Computed values

* bismuth orthosilicate (space group No. 220), Re atom occupying a Si lattice site, substituted fraction x = 1/6: revM11 (remark: doubtful) calculated widest band gap in the vicinity of the Fermi level 7.524 eV; vs experiment: undoped Bi4Si3O12 (I-43d): optical gap = 4.35 eV (single crystal, transmission cut-off wavelength)
* cubic zinc peroxide, Pd atom occupying a Zn lattice site, substituted fraction x = 1/16: HSE06 calculated widest band gap in the vicinity of the Fermi level 3.095 eV, calculated occupied-unoccupied gap 3.095 eV, net μ_spin per cell 2 μ_B, largest single-site spin moment (m_max) 1.367 μ_B; vs experiment: ZnO2 (Pa-3): band gap = 4.6 eV (nanostructure, optical absorption)
* CaAlTaO5 (space group C2/c), Ge substituting for Al, 1 in 4: HSE06 calculated widest band gap in the vicinity of the Fermi level 4.956 eV, calculated occupied-unoccupied gap 0.000 eV, net μ_spin per cell 0.999 μ_B, largest single-site spin moment (m_max) 0.252 μ_B
* Cs2TeO2F4 (space group No. 12), neutral Cs vacancy, 36-atom supercell: HSE06 calculated widest band gap in the vicinity of the Fermi level 4.668 eV, calculated occupied-unoccupied gap 0.105 eV, net μ_spin per cell 1 μ_B, largest single-site spin moment (m_max) 0.303 μ_B
* cubic indium germanate, Rh atom occupying an In lattice site, substituted fraction x = 1/8: HSE06 calculated widest band gap in the vicinity of the Fermi level 2.633 eV, calculated occupied-unoccupied gap 2.633 eV, net μ_spin per cell 2 μ_B, largest single-site spin moment (m_max) 1.360 μ_B; vs experiment: undoped In2Ge2O7 (C2/m): band gap = 4.43 eV
* Ga2Al3N2P3 (space group No. 1), neutral Ga vacancy (next to 3 N and 1 P), 30-atom supercell: HISS (remark: doubtful: the moment doesn't fit the electron count, so bands are partly filled on this k-mesh) calculated widest band gap in the vicinity of the Fermi level 1.136 eV, calculated occupied-unoccupied gap 0.000 eV, net μ_spin per cell 2 μ_B, largest single-site spin moment (m_max) 0.475 μ_B
* BaSrMnO4 (space group No. 107), Fe atom occupying a Mn lattice site, substituted fraction x = 1/4: HSE06 calculated widest band gap in the vicinity of the Fermi level 1.150 eV, calculated occupied-unoccupied gap 1.150 eV, net μ_spin per cell 1 μ_B, largest single-site spin moment (m_max) 3.476 μ_B
* NaLiZnO2 (space group No. 156): AK13 calculated widest band gap in the vicinity of the Fermi level 3.200 eV, calculated occupied-unoccupied gap 3.200 eV
* CdZn7S6Te2 (space group No. 8), Se atom occupying a Te lattice site (next to 1 Cd and 3 Zn), substituted fraction x = 1/4: DSH calculated widest band gap in the vicinity of the Fermi level 2.328 eV, calculated occupied-unoccupied gap 2.328 eV
* YSc3In4N8 (space group No. 160): vdW-DF-cx calculated widest band gap in the vicinity of the Fermi level 0.501 eV, calculated occupied-unoccupied gap 0.501 eV
* Ag3PSe4 (space group Pmn21), Au substituting for Ag (site 1 of 2), 8.33% Au: GAM (remark: doubtful: this method may have relaxed the cell to another structure than the given one) calculated widest band gap in the vicinity of the Fermi level 0.460 eV, calculated occupied-unoccupied gap 0.460 eV
* Mg2Zn4S3Se3 (space group No. 8), neutral S-on-Se antisite defect (next to 4 Zn), 48-atom supercell: DD-RSH-CAM calculated widest band gap in the vicinity of the Fermi level 3.459 eV, calculated occupied-unoccupied gap 3.459 eV
* defect stannite zinc gallium selenide, Si atom occupying a Ga lattice site, substituted fraction x = 1/10: HSE06 calculated widest band gap in the vicinity of the Fermi level 1.908 eV, calculated occupied-unoccupied gap 0.000 eV; vs experiment: undoped ZnGa2Se4 (defective stannite, I-42m): band gap = 2.32 eV (single crystal, 298 K, optical absorption)
* CaH2PbO2Br2 (space group No. 8), N atom occupying an O lattice site (3-fold site), substituted fraction x = 1/8: HSE06 (remark: doubtful) calculated widest band gap in the vicinity of the Fermi level 2.110 eV
* CdZn3Se4 (space group No. 160), neutral Zn vacancy (site 1 of 3), 32-atom supercell: PBEsol (remark: doubtful: the moment doesn't fit the electron count, so bands are partly filled on this k-mesh) calculated widest band gap in the vicinity of the Fermi level 0.906 eV, calculated occupied-unoccupied gap 0.000 eV; vs experiment: CdZn3Se4 (alloy, F-43m): band gap = 2.46 eV (film, 15 K, photoluminescence)
* InGa7N8 (space group No. 6), O atom occupying a N lattice site (site 7 of 8), substituted fraction x = 1/16: HSE06 calculated widest band gap in the vicinity of the Fermi level 1.870 eV, calculated occupied-unoccupied gap 0.000 eV
* Sr2InSbO6 (space group P21/c), neutral Sr-on-Sb antisite, 40-atom cell: HSE06 calculated widest band gap in the vicinity of the Fermi level 2.885 eV, calculated occupied-unoccupied gap 0.390 eV, net μ_spin per cell 3 μ_B, largest single-site spin moment (m_max) 0.400 μ_B; vs experiment: undoped Sr2InSbO6 (P21/c): band gap = 4.2 eV (powder, diffuse reflectance)
* Bi3SbSe3Te3 (space group Cm), Hf substituting for Bi (site 2 of 3), 1 in 9: HSE06+D3(BJ) calculated widest band gap in the vicinity of the Fermi level 0.614 eV, calculated occupied-unoccupied gap 0.000 eV
* K3ReC4N4O2 (space group No. 2), B atom occupying a C lattice site (site 1 of 2), substituted fraction x = 1/8: HSE06 calculated widest band gap in the vicinity of the Fermi level 2.243 eV, calculated occupied-unoccupied gap 1.534 eV, net μ_spin per cell 1 μ_B, largest single-site spin moment (m_max) 0.329 μ_B
* SrBi2O4 (space group C2/m), Lu substituting for Sr, 1 in 4: rev-vdW-DF2 calculated widest band gap in the vicinity of the Fermi level 2.306 eV, calculated occupied-unoccupied gap 0.000 eV
* ZrPtSe4 (space group No. 12): rVV10 calculated widest band gap in the vicinity of the Fermi level 0.241 eV, calculated occupied-unoccupied gap 0.241 eV
* LiAg2SbSe4 (space group I-4), Au substituting for Ag (site 2 of 2), 1 in 8: HSE06 (remark: doubtful) calculated widest band gap in the vicinity of the Fermi level 1.010 eV
* Sr3NBi (space group No. 194), P atom occupying a N lattice site, substituted fraction x = 1/6: r²SCAN+D3(BJ) calculated widest band gap in the vicinity of the Fermi level 0.591 eV, calculated occupied-unoccupied gap 0.591 eV; vs experiment: undoped Sr3NBi (Pm-3m): band gap = 0.89 eV (powder, diffuse reflectance)
* CsICl6 (space group No. 166), neutral interstitial Li atom, 32-atom supercell: HSE06 (remark: doubtful: a hybrid seldom loses a moment, so this one has probably kept a false state from its start) calculated widest band gap in the vicinity of the Fermi level 1.880 eV, calculated occupied-unoccupied gap 0.000 eV, net μ_spin per cell 0.000 μ_B, largest single-site spin moment (m_max) 0.164 μ_B
* Ga2Te5 (space group I4/m), Cd substituting for Te (4-fold site), 1 in 20: HSE06 calculated widest band gap in the vicinity of the Fermi level 1.574 eV, calculated occupied-unoccupied gap 1.574 eV; vs experiment: Ga2Te5 (I4/m): smallest direct gap = 1.36 eV (film, optical absorption corrected for scattering)
* fergusonite yttrium niobate, Na atom occupying a Nb lattice site, substituted fraction x = 1/4: r²SCAN+rVV10 (remark: doubtful) calculated widest band gap in the vicinity of the Fermi level 2.330 eV; vs experiment: undoped YNbO4 (C2/c): band gap = 4.4 eV (transmittance)
* Fr2AsP2 (space group Fmmm), neutral P vacancy, 30-atom cell: HSE06 calculated widest band gap in the vicinity of the Fermi level 0.615 eV, calculated occupied-unoccupied gap 0.615 eV, net μ_spin per cell 1 μ_B, largest single-site spin moment (m_max) 0.230 μ_B
* Mg6SiO8 (space group No. 225), Sb atom occupying a Mg lattice site, substituted fraction x = 1/12: HSE06 (remark: doubtful: the run may have ended in a false, metastable or unconverged electronic or spin state) calculated widest band gap in the vicinity of the Fermi level 2.425 eV, calculated occupied-unoccupied gap 0.000 eV, net μ_spin per cell 0.000 μ_B, largest single-site spin moment (m_max) 0.000 μ_B
* spinel zinc gallate, Rh atom occupying a Zn lattice site, substituted fraction x = 1/4: HSE06 calculated widest band gap in the vicinity of the Fermi level 2.741 eV, calculated occupied-unoccupied gap 2.741 eV, net μ_spin per cell 3 μ_B, largest single-site spin moment (m_max) 2.078 μ_B
* silicon pyrophosphate (space group No. 14): PBEsol+D3(BJ) calculated widest band gap in the vicinity of the Fermi level 5.274 eV, calculated occupied-unoccupied gap 5.274 eV
* AsOF (space group No. 14), Ge atom occupying an As lattice site, substituted fraction x = 1/8: HSE06+D3 calculated widest band gap in the vicinity of the Fermi level 2.476 eV, calculated occupied-unoccupied gap 2.294 eV, net μ_spin per cell 1 μ_B, largest single-site spin moment (m_max) 0.391 μ_B
* Bi2InS4Cl (space group No. 12), Si atom occupying a Bi lattice site, substituted fraction x = 1/6: RS-DDH calculated widest band gap in the vicinity of the Fermi level 1.445 eV, calculated occupied-unoccupied gap 1.445 eV, net μ_spin per cell 1 μ_B, largest single-site spin moment (m_max) 0.272 μ_B